Calculated properties

| Formula | Symmetry | Case | Method | Remark | WF [eV] | lab value |
|---|---|---|---|---|---|---|
| β-MnNi | - | (110) surface plane, 12.2 Å film | DFT-PBEsol | - | 4.7 | - |
| rocksalt TiN | Fm3̄m | (110) surface plane, 7.4 Å film | PW91 | - | 2.8 | TiN (Fm-3m): work function 3.75 eV |
| TiPtSi2 | Pmn21 | (100) surface, 4.0 Å film | DFT-PBEsol | - | 4.6 | - |
| CoSi2 | - | (111) film, about 9 Å thick, with V for the outermost Si | optB88-vdW | - | 2.8 | - |
| WMo3 | R-3m | (0001) surface, 3.6 Å film | rSCAN | - | 4.2 | - |
| MoTiN₂ | P3̄m1 | (101̄0) surface plane, 9.8 Å film | AM05 | - | 3.9 | - |
| NbTiO₄ | I4̄m2 | (100) surface plane, 5.9 Å film | r²SCAN+rVV10 | - | 3.4 | - |
| CuNi₂Ir | Pmmm | (110) surface plane, 4.2 Å film | DFT-PBE | - | 5.1 | - |
| FeLaSi | P4/nmm | (100) surface plane, 10.1 Å film | DFT-PBEsol | doubtful | 3.2 | FeLaSi (P4/nmm): work function 3.2 eV (powder) |
| V₃NbS₄Se₄ | - | 2D sheet | DFT-PBE | doubtful | 5.4 | - |
| AlZr₃ | - | film with its surfaces parallel to the (111) planes, about 8 Å thick, with Cd for the outermost Al | DFT-PBE | - | 4.0 | - |
| NiSi | - | film with its surfaces parallel to the (001) planes, about 8 Å thick, with Pt for the outermost Ni | DFT-PBEsol | - | 4.8 | - |